{"compound": "tetragonal Co1 O1 Te1", "space_group": "P4/nmm", "method": "r²SCAN", "net spin moment [μB/atom]": 0.94}
{"compound": "hexagonal Co1 Mo1 N2", "space_group": "P63/mmc", "method": "optPBE-vdW", "net spin moment [μB/atom]": 0.72}
{"compound": "orthorhombic Hf3 N4 V1", "space_group": "Pmmm", "method": "r²SCAN+rVV10", "net spin moment [μB/atom]": 0.27}
{"compound": "trigonal S5 Se5 V4 Zr1", "space_group": "P3m1", "method": "r²SCAN+D3(BJ)", "net spin moment [μB/atom]": 0.28}
{"compound": "Ba4ZnCuO6", "space_group": "C2/m", "method": "HSE", "net spin moment [μB/atom]": 0.08}
{"compound": "TaCo2Al", "space_group": "Fm-3m", "experiment": "saturation moment per atom = 0.375 μB", "method": "TASK", "net spin moment [μB/atom]": 0.50}
{"compound": "cubic Ni1 V1", "space_group": "Pm-3m", "system": "on the lattice of MoV", "method": "HSEsol", "net spin moment [μB/atom]": 1.50}
{"compound": "cubic Cr2 Mn1 Zr1", "space_group": "F-43m", "system": "on the lattice of TiCr2Mn", "method": "BEEF-vdW", "net spin moment [μB/atom]": 0.00}